First-principles data

Formula, Space group, Theory, Result, observed
Sc2BPS6, P-3, HSE06, calculated least direct gap 2.50 eV, -
Rb2ThO2Cl2, I4/mmm, HSE06, calculated least direct gap 5.03 eV; density 4.72 g/cm³; energy above competing phases 261 meV/atom, -
NaPF6, R-3, r2SCAN, calculated least direct gap 8.72 eV, -
PbI2 (lead iodide), Fd-3m, HSE06, calculated least direct gap 3.41 eV, "PbI2 (hexagonal, P-3m1): band gap = 2.32 eV (298 K)"
CsCd4P3, P4/mmm, HSE06, calculated least direct gap 1.19 eV, -
CdI2-type VI2, P-3m1, HSE06, calculated least direct gap 3.77 eV, -
greenalite (Fe3Si2O5(OH)4), P31m, r2SCAN+U, calculated least direct gap 2.25 eV, -
Rb4RhO4 (rubidium rhodium oxide), I4/m, r2SCAN, calculated least direct gap 1.35 eV, -
AgGaSiSe4, Pc, HSE06, calculated least direct gap 2.77 eV, -
demicheleite-(I) (BiSI), Pnma, HSE06, calculated least direct gap 2.59 eV, smallest direct gap = 1.63 eV (room-temperature photoluminescence peak)
Na2C2, Pa-3, r2SCAN, calculated least direct gap 4.04 eV, -
LaBiF8 (lanthanum bismuth fluoride), Cccm, HSE06, calculated least direct gap 4.20 eV, -
Au2AsS2, C2/m, HSE06, calculated least direct gap 2.24 eV, -
VO2(M1), P21/c, r2SCANh, calculated least direct gap 1.85 eV; density 4.69 g/cm³, density = 4.65 g/cm³ (specific gravity)
SrH2, P63/mmc, r2SCAN, calculated least direct gap 3.51 eV, -
AuInSiSe4, C2/c, HSE06, calculated least direct gap 2.19 eV, -
CuCd2(PO4)2, P-1, r2SCAN, calculated least direct gap 1.90 eV, -
TiNBr, Pca21, HSE06+D3, calculated least direct gap 2.82 eV; density 3.56 g/cm³, -
CsYZnSe3 (cesium yttrium zinc selenide), Cmcm, PBE, calculated least direct gap 2.14 eV, "band gap = 2.41 eV (orthorhombic, single crystal, (010) face)"
cubic CsPbI3, -, HSE06, calculated least direct gap 1.80 eV, -
Cs2Te (cesium telluride), Fm-3m, r2SCAN, calculated least direct gap 2.60 eV, Cs2Te (Pnma): band gap = 3.2 eV (p-type)
SbCl5·H2O, P1, HSE06, calculated least direct gap 3.68 eV, -
Cs-Pb-Sn compound CsPbSn, C2, r2SCAN, calculated least direct gap 0.87 eV, -
CaAgP (calcium silver phosphide), P-62m, HSE06, calculated least direct gap 0.15 eV, -
NaAg2SI, P4/mbm, HSE06, calculated least direct gap 1.31 eV, -
NaBiF4 (sodium bismuth fluoride), P3, r2SCAN, calculated least direct gap 5.76 eV, -
CsTl2GaF6 (cesium thallium gallium fluoride), P2_1/c, HSE06, calculated least direct gap 5.75 eV; density 5.93 g/cm³; energy above competing phases 18 meV/atom, -
VMoCl6 (vanadium molybdenum chloride), R-3, r2SCAN+U+rVV10, calculated least direct gap 1.23 eV, -
WO2Br2, Cc, optB86b-vdW, calculated least direct gap 0.98 eV, -
RhO(OH), Pmn21, HSE06, calculated least direct gap 3.24 eV, -
BaLu2ZnO5 (barium lutetium zinc oxide), Immm, HSE06, calculated least direct gap 4.50 eV; density 8.68 g/cm³; energy above competing phases 67 meV/atom, -
Ti-Rh-Bi compound TiRhBi, F-43m, HSE06, calculated least direct gap 2.06 eV, -